AlSbI6 (C2/m): calculated and measured properties

Volume: expt.: 43.04 Å³/atom (diffraction) | calculated: r2SCAN+rVV10 42.19 Å³/atom; HSE06+D3 46.17 Å³/atom; r2SCAN+D4 43.78 Å³/atom; PET-OMat-S+D3(BJ) (machine-learned potential) 41.42 Å³/atom; rev-vdW-DF2 41.79 Å³/atom; r2SCAN+D3(BJ) 43.02 Å³/atom; vdW-DF-C09 40.18 Å³/atom